{"formula": "cadmium chromium sulfide thiospinel", "xc": "PBEsol", "calculated least direct gap [eV]": 0.59}
{"formula": "β-NaFeO2-type zinc germanium nitride", "case": "with r2SCAN cell and atomic positions", "experiment": "band gap 3.2 eV", "xc": "DD-r2SCANH with spin-orbit coupling", "calculated least direct gap [eV]": 3.68}
{"formula": "HgYCsSe3", "sg": "#63", "case": "cell and ions relaxed in r2SCAN+rVV10", "experiment": "band gap 2.54 eV (single crystal, (001) face, single-crystal optical absorption)", "xc": "HSE06 with spin-orbit coupling", "calculated least direct gap [eV]": 2.26}
{"formula": "AgAsSe2", "sg": "#166", "case": "with r2SCAN cell and atomic positions", "experiment": "AgAsSe2 (rocksalt (B1), Fm-3m): band gap 0.9 eV", "xc": "G₀W₀@HSE06", "calculated least direct gap [eV]": 1.11}
{"formula": "wurtzite-derived zinc silicon nitride", "case": "with r2SCAN cell and atomic positions", "xc": "CAM-B3LYP", "calculated least direct gap [eV]": 8.44}
{"formula": "FeK2Ge3Se8", "sg": "#4", "case": "cell and ions relaxed in r2SCAN+rVV10", "experiment": "band gap 1.95 eV (monoclinic)", "xc": "r2SCANh", "calculated least direct gap [eV]": 1.78}
{"formula": "Cu2PbO2", "sg": "#15", "case": "with r2SCAN cell and atomic positions", "experiment": "band gap 1.7 eV (powder, optical measurement)", "xc": "r2SCAN0", "calculated least direct gap [eV]": 2.61}
{"formula": "powellite (calcium molybdate)", "case": "with r2SCAN cell and atomic positions", "experiment": "band gap 4.76 eV (single crystal, optical absorption edge)", "xc": "r2SCANh", "calculated least direct gap [eV]": 4.65}
{"formula": "B2 thallium bromide", "experiment": "smallest direct gap 3.02 eV", "xc": "B3LYP", "calculated least direct gap [eV]": 3.34}
{"formula": "LaSbS2Br2", "sg": "#14", "xc": "vdW-DF3-opt2", "calculated least direct gap [eV]": 2.07}
{"formula": "tetragonal thallium indium ditelluride", "sg": "#140", "case": "cell and ions relaxed in r2SCAN+rVV10", "xc": "TASK", "calculated least direct gap [eV]": 1.64}
{"formula": "MoNa3O4Cl", "sg": "#129", "xc": "HSE06+D3", "calculated least direct gap [eV]": 6.10}